crystal & symmetry & system & method & result & expt. \\
\hline
ZrTa$_{2}$Nb$_{3}$N$_{6}$ & Cm & neutral antisite Zr on the Ta sublattice (Zr$_{\mathrm{Ta}}$) (site 1 of 2), 36-atom cell, from the pure elements & PET-MAD-S 1.6 (machine-learned potential) & defect formation enthalpy ΔH$_{f}$ -1.32 eV & - \\
ordered Mg$_{0.5}$Zn$_{0.5}$Sn$_{0.5}$Si$_{0.5}$O$_{3}$ & R3 & - & HSE06@PBE & calculated band-gap energy 4.70 eV & - \\
3R-MoSSe & - & atomically thin sheet, 5 layers & r2SCAN+rVV10 & calculated band-gap energy 0.00 eV & MoSSe (P3m1): optical gap 1.78 eV (film, 1 layer, 0 K, photoluminescence of the neutral exciton) \\
ordered Si$_{0.5}$Ge$_{0.5}$ & Pmm2 & neutral Si vacancy (V$_{\mathrm{Si}}$) (next to 3 Ge and 1 Si), 32-atom cell & PBE & calculated energy gap between occupied and unoccupied states 0.000 eV & - \\